Computed values

Compound	Space group	System	measured	Method	Average volume per atom [Å³ per atom]
cubic K2LiAlF6	#225	-	volume 12.06 Å³/atom (diffraction)	PET-MAD-S 1.6 (machine-learned potential)	12
ZnPbO3	R-3	-	-	r2SCAN	12
HfRu3B	#221	-	-	LDA	13
CaSc2ZrO6	R-3	-	-	r2SCAN	14
Ag3In2GaO6	C2/m	-	-	PBEsol	14
BaZn2GeSi	I4mm	-	-	r2SCAN	21
TiMo5Al2C4	#156	-	-	PET-OMAD-S (machine-learned potential)	12
TiSiO4	I41/amd	-	-	vdW-DF-cx	10
ScTi2InN	#123	-	-	optPBE-vdW	16
CsRbAg2Te2	#164	-	-	PBEsol	35
BaCuP	P63/mmc	-	-	HSEsol	23
ordered Sn0.125Ge0.25Si0.625	#25	-1.2% equibiaxial strain in (100)	-	PET-OMat-S (machine-learned potential)	22
AcLuS3	#63	-	-	HSE06	25
Hf2Ir	#140	-	-	r2SCAN	20
GeZr2O6	#8	-	-	SevenNet-0+D3(BJ) (machine-learned potential)	13
KInO2	R-3m	-	-	SCAN+rVV10	14